Simulation summary

formula, space group, case, functional, remark, result, observed
InGa5AlP7, R3m, -, r2SCAN, -, cell volume per atom 21.0 Å³/atom, -
Be2Zn2Te3Se, Pm, -, r2SCAN+D3(BJ)-ATM, doubtful: it includes the strain energy of another functional's geometry, formation energy per atom -0.54 eV atom⁻¹, -
corundum vanadium sesquioxide, -, (10-10)-plane biaxial strain: -2%, PBEsol+DMFT, -, maximum dynamically screened moment of a d shell in the paramagnetic state 1.044 μ_B; maximum short-time (τ = 0) d-shell moment 1.868 μ_B; effective mass enhancement 2.893, -
rock-salt gallium telluride, -, (001)-plane biaxial strain: +1.5%, HSE06, without LO-TO splitting, ω_max(Γ) 117 cm⁻¹, "unstrained GaTe (monoclinic layered, C2/m): highest zone-centre phonon = 283 cm⁻¹ (single crystal, 300 K, micro-Raman)"
WPdNi4, F-43m, -, PET-OMat-S (machine-learned potential), -, G_VRH 107.8 GPa; Young's modulus (Voigt–Reuss–Hill average) 279.1 GPa; elastic stiffness coefficient c11 350.1 GPa; elastic stiffness coefficient c12 165.2 GPa; elastic stiffness coefficient c44 119.4 GPa; polycrystalline Poisson's ratio ν (Hill average) 0.295, -
Ru4S3OCl4, P3m1, -, LDA, -, calculated E_gap 0.00 eV, -
ordered MgS0.2Te0.8, I-4, -, PBEsol, -, CBM effective mass 0.18 m_0, -
VClBr3, Pmn21, under 2 GPa pressure, rVV10, without LO-TO splitting, ω_max(Γ) 452 cm⁻¹, -
L12 Pd3Sn, -, (001)-plane biaxial strain: +2.4%, PET-OMat-S (machine-learned potential), -, ΔE vs. the undeformed cell 9.148 meV per atom; average in-plane stress (tensile positive) 3.450 GPa, -
Zr6CN5, P4/mmm, -, PBEsol, -, cell volume per atom 12.0 Å³/atom, -
Ta4Nb4NiPd3, I4mm, under 1.5 GPa pressure, r2SCAN, without LO-TO splitting, ω_max(Γ) 257 cm⁻¹, -
MoPt, Pmma, -1% [001] uniaxial strain, PET-MAD-S 1.6 (machine-learned potential), -, ΔE vs. the undeformed cell 1.910 meV per atom; tension-positive uniaxial stress -4.074 GPa, -